A two-dimensional crystal of Zr8N8Cl6IBr was studied in r²SCAN (remark: doubtful), where its conduction band minimum below the vacuum level equals 4.59 eV. a (0001)-oriented rhombohedral Ga2Li3 surface (space group R-3m, No. 166) (slab thickness = 4.6 Å) was studied in DFT-LDA, where its mean density of states in a window of roughly ±0.2 eV centred on E_F equals 0.511 states/eV per atom. Within PET-OMat-S+D3(BJ) (machine-learned potential), Te-site S (site 1 of 3) in trigonal ordered CdSe0.25Te0.75 (space group P3m1, No. 156) (1 out of 12) is found to have an energy of substitution of -0.55 eV. monoclinic GeSi2C2Sn (space group Cm, No. 8) was studied in GGA-PBEsol (remark: doubtful: it includes the strain energy of another functional's geometry), where its formation enthalpy equals 0.33 eV atom⁻¹. a (11-20)-oriented rhombohedral ordered In0.2Ga0.8Sb surface (space group R3m, No. 160) (slab thickness = 6.6 Å) was studied in GGA-PBEsol, where its surface energy equals 0.53 J/m². Experiment gives bulk ZrO2 (monoclinic, P21/c) a smallest direct gap of 5.3 eV (electron energy loss spectroscopy). Within HSE, the (010) surface of ZrO2 (space group Pnma) (4.0 Å film) is found to have a theoretical minimum direct band gap of 6.188 eV. A neutral O interstitial in θ-Al2O3 (space group C2/m) (30-atom cell) was studied in GGA-PBEsol, where its max. displacement of host atoms equals 0.328 angstrom. trigonal Pb2GeSi3C6 (space group P31m, No. 157) was studied in GGA-PBE, where its V/N equals 13.3 Å3/atom. a (001)-oriented monoclinic TiGeSi surface (space group P2/c, No. 13) (slab thickness = 6.5 Å) was studied in r²SCAN (remark: doubtful: it includes the strain energy of another functional's geometry), where its surface energy equals 1.77 J/m². a (100)-oriented orthorhombic Ge5Si surface (space group Imm2, No. 44) (6.0-Å-thick slab passivated with hydrogen) was studied in DFT-LDA, where its theoretical minimum direct band gap equals 1.494 eV. A neutral H interstitial in L12 CoNi3 (space group Pm-3m) (32-atom cell, Ni-rich) was studied in r²SCAN, where its formation energy equals 0.23 eV. Within r²SCAN, a (110)-oriented tetragonal Ti4CN3 surface (space group P4/mmm, No. 123) (slab thickness = 10.6 Å) (remark: doubtful: it includes the strain energy of another functional's geometry) is found to have a surface energy of 1.51 J/m².